Formula & Symmetry & System & Method & Remark & Result & experiment \\
\hline
VZr & Pm$\bar{3}$m & - & GGA-PBEsol & not the ground state & magnetic moment 1.0 μB/atom & - \\
ZrGeO$_4$ & I$\bar{4}$m2 & - & RPBE & - & electron effective mass 0.65 m_e & - \\
cubic PbHfO3 & Pm-3m & started as Pmmm & HSE & - & calculated smallest direct gap 3.500 eV; energy relative to the Pm-3m structure 0.00 meV/atom & PbHfO3 (perovskite, Pbam): band gap = 3.4 eV (optical measurement) \\
In$_2$Ga$_3$NAs$_4$ & R3m & - & SevenNet-l3i5+D3(BJ) (machine-learned potential) & - & formation energy -0.2 eV/atom & - \\
ordered WSnS$_{0.5}$Se$_{3.5}$ & P3m1 & - & MACE-MPA-0 (machine-learned potential) & doubtful: it includes the strain energy of another functional's geometry & formation energy -0.2 eV/atom & - \\
Ba$_3$ZrTi$_2$O$_9$ & Cmmm & uniaxially strained by +1.6% along [100] & rigid-ion Morse (force field) & - & volume 14 Å³/atom & - \\
cubic ZnS & - & - & PBE+D3(BJ) & - & volume 20 Å³/atom & volume = 19.09 Å³/atom (diffraction) \\
SnAsGe$_2$ & Pmm2 & - & GGA-PBEsol & - & longest distance from Ge to its first shell of neighbours 2.887 Å & - \\
LiAuAsCl & Pmmn & - & r2SCAN+SOC & doubtful: it includes the strain energy of another functional's geometry & formation energy -0.8 eV/atom & - \\
ordered SnS$_{1.75}$Se$_{0.25}$ & Cm & uniaxially strained by +2% along [001] & LDA & - & electron effective mass 0.31 m_e & - \\
ordered Ge$_{0.75}$Si$_{0.25}$O$_2$ & C2/m & uniaxially strained by -0.8% along [100] & PBEsol+D3 & - & energy relative to the unstrained cell 0.265 meV/atom; uniaxial stress, positive in tension -1.176 GPa & - \\
L12 Ni$_3$Fe & - & biaxially strained by -1.5% in the (001) plane & GGA-PBE & - & density of states at the Fermi level 0.792 states/eV per atom; mean Fermi velocity 3.062 10⁵ m/s; spin polarisation near the Fermi level -62.38 %; largest spin moment on one atom 2.883 μB; energy relative to the unstrained cell 4.579 meV/atom; mean in-plane stress, positive in tension -4.323 GPa & unstrained Ni3Fe (Pm-3m): ordered moment = 2.97 μB (for Fe, neutron diffraction) \\
cubic Laves phase Au$_2$Pb & - & biaxially strained by +1.6% in the (001) plane & r²SCAN & doubtful: the k-mesh, or the interpolation on it, may be too coarse & volume 22 Å³/atom & unstrained Au2Pb (Fd-3m): volume = 20.75 Å³/atom (diffraction) \\
ordered Sc$_{0.75}$Al$_{0.25}$N & Pm & uniaxially strained by +1% along [100] & CHGNet 0.3.0 (machine-learned potential) & doubtful & energy relative to the unstrained cell 1.282 meV/atom; uniaxial stress, positive in tension 1.643 GPa & - \\
Ag$_6$InSn & P4/mmm & - & SevenNet-0 (machine-learned potential) & - & bulk modulus 74 GPa & - \\
WMoSe4 & P-6m2 & -0.8% biaxial strain in the (0001) plane & GW (G0W0 from PBE) & doubtful & calculated smallest direct gap 1.781 eV & unstrained WMoSe4 (alloy, P63/mmc): smallest direct gap = 1.6 eV (80 K, reflectance) \\
AlIn$_2$P$_2$As & I$\bar{4}$m2 & - & GGA-PBEsol & - & calculated smallest direct gap 0.854 eV & - \\
Sn5C4Ge & R3m & - & LDA & - & formation energy 0.8 eV/atom & - \\
Hf$_2$Zr$_2$C$_3$N & R3m & uniaxially strained by +0.75% along [0001] & r²SCAN & - & calculated band gap 0.0 eV & - \\
InGaO$_3$ & R$\bar{3}$ & - & PBE+D3(BJ) & - & volume 12 Å³/atom & InGaO3 (P63/mmc): volume = 11.42 Å³/atom (diffraction) \\
YNi$_2$B$_2$C & I4/mmm & uniaxial ε_[001] = -3%, ε$_⊥$ = 0 & r²SCAN & - & density of states within about 0.2 eV of the Fermi level 0.405 states/eV per atom & - \\
ordered Zr$_{0.5}$Ti$_{0.5}$Si$_2$ & Amm2 & - & MS2 & - & calculated band gap 0.0 eV & - \\
CuCoNi$_2$ & F$\bar{4}$3m & - & GGA-PBE & - & formation energy 0.1 eV/atom & - \\
Ta$_3$GeO$_8$ & I$\bar{4}$2m & - & r²SCAN & doubtful & density of states within about 0.4 eV of the Fermi level 0.329 states/eV per atom & - \\
Mg$_2$ZnCl$_6$ & C2/m & biaxially strained by +1% in the (001) plane & r2SCAN+D3(BJ) & - & calculated band gap 5.3 eV & - \\
ZrV2N3 & C2/m & - & GGA-PBE & - & volume 10 Å³/atom & - \\
Ti2GeSi3 & C222 & +1.5% uniaxial strain along [001] & r²SCAN & - & longest distance from Ti to its first shell of neighbours 2.812 Å; mean transverse strain -0.236 % & - \\
AuSi2Sb2 & C2/c & - & PET-OMat-S (machine-learned potential) & doubtful: it relaxed to a cell whose proportions differ from the given one's by over 8% & formation energy 0.1 eV/atom & - \\
HfZr3O8 & Pm-3m & - & GGA-PBEsol & - & calculated smallest direct gap 3.316 eV & - \\
YAlGa2N4 & I-4 & - & optB88-vdW & - & hole mass (harmonic mean over directions) 1.759 m_e & - \\
CaNiMn$_3$O$_8$ & R$\bar{3}$m & - & PBE+U & - & formation energy -2.1 eV/atom & - \\
anatase HfO2 & I41/amd & - & GGA-PBE & doubtful; without LO-TO splitting & highest zone-center phonon 636 cm-1 & HfO2 (P21/c): highest zone-centre phonon = 773 cm⁻¹ (Raman scattering) \\